{"formula": "C15 ZrV2", "sg": "Fd-3m", "lab value": "Young's modulus = 54.5 GPa (resonant ultrasound spectroscopy)", "xc": "PET-MAD-S 1.6 (machine-learned potential)", "arithmetic mean of the Voigt and Reuss shear moduli [GPa]": 29.88, "polycrystalline Young's modulus (Hill) [GPa]": 81.99, "stiffness matrix element C11 [GPa]": 166.7, "stiffness matrix element C12 [GPa]": 76.88, "stiffness matrix element C44 [GPa]": 22.62, "ν (Hill average)": 0.372}
{"formula": "ScKO2", "sg": "R-3m", "xc": "DFT-PBEsol", "arithmetic mean of the Voigt and Reuss shear moduli [GPa]": 66.97, "polycrystalline Young's modulus (Hill) [GPa]": 166.1, "stiffness matrix element C11 [GPa]": 230.5, "stiffness matrix element C12 [GPa]": 63.99, "stiffness matrix element C13 [GPa]": 42.57}
{"formula": "B1 YS", "case": "under an applied pressure of 1 GPa", "lab value": "YS (Fm-3m) at ambient pressure: shear modulus = 48.88 GPa (single crystal, isotropic average of ultrasonic single-crystal elastic constants), Young's modulus = 125.5 GPa (single crystal, isotropic average of ultrasonic single-crystal elastic constants), C11 = 250 GPa, C12 = 20 GPa, C44 = 30 GPa; YS (NaCl type, Fm-3m) at ambient pressure: Poisson's ratio = 0.284 (polycrystal)", "xc": "PET-OMAD-S (machine-learned potential)", "arithmetic mean of the Voigt and Reuss shear moduli [GPa]": 41.90, "polycrystalline Young's modulus (Hill) [GPa]": 110.5, "stiffness matrix element C11 [GPa]": 257.2, "stiffness matrix element C12 [GPa]": 23.26, "stiffness matrix element C44 [GPa]": 17.50, "ν (Hill average)": 0.318}
{"formula": "CuPt-type In0.5Al0.5P", "xc": "DFT-PBEsol", "arithmetic mean of the Voigt and Reuss shear moduli [GPa]": 38.01, "polycrystalline Young's modulus (Hill) [GPa]": 97.73, "stiffness matrix element C11 [GPa]": 133.7, "stiffness matrix element C12 [GPa]": 50.47, "stiffness matrix element C13 [GPa]": 42.53}
{"formula": "AlB2-type TaB2", "sg": "P6/mmm", "lab value": "shear modulus = 228 GPa (powder), Young's modulus = 478 GPa (ceramic, 298 K, extrapolated to zero porosity)", "xc": "DFT-PBEsol", "arithmetic mean of the Voigt and Reuss shear moduli [GPa]": 216.7, "polycrystalline Young's modulus (Hill) [GPa]": 530.2, "stiffness matrix element C11 [GPa]": 633.4, "stiffness matrix element C12 [GPa]": 142.9, "stiffness matrix element C13 [GPa]": 213.0, "stiffness matrix element C33 [GPa]": 479.0}
{"formula": "CaPbSe2", "sg": "P4/mmm", "xc": "PET-OMAD-S (machine-learned potential)", "arithmetic mean of the Voigt and Reuss shear moduli [GPa]": 26.07, "polycrystalline Young's modulus (Hill) [GPa]": 66.17, "maximum zone-centre phonon frequency ω_max of the modelled cell [cm-1]": 155.7, "energy of mixing ΔE_mix (reference states: CaSe and PbSe, both in space group Fm-3m) [meV atom⁻¹]": 11.81, "ν (Hill average)": 0.269, "polycrystalline longitudinal elastic wave velocity vl [km/s]": 3.644}
{"formula": "KAg3Br4", "sg": "Pm-3m", "xc": "PET-OMAD-S (machine-learned potential)", "arithmetic mean of the Voigt and Reuss shear moduli [GPa]": 10.67, "polycrystalline Young's modulus (Hill) [GPa]": 29.51, "maximum zone-centre phonon frequency ω_max of the modelled cell [cm-1]": 231.9, "ν (Hill average)": 0.383, "polycrystalline longitudinal elastic wave velocity vl [km/s]": 3.160, "aggregate shear-wave velocity VS [km/s]": 1.376}
{"formula": "ordered AlAs0.5P0.5", "sg": "R-3m", "xc": "PET-OMAD-S (machine-learned potential)", "arithmetic mean of the Voigt and Reuss shear moduli [GPa]": 43.26, "polycrystalline Young's modulus (Hill) [GPa]": 112.2, "stiffness matrix element C11 [GPa]": 145.5, "stiffness matrix element C12 [GPa]": 59.35, "stiffness matrix element C13 [GPa]": 70.35, "stiffness matrix element C33 [GPa]": 140.2}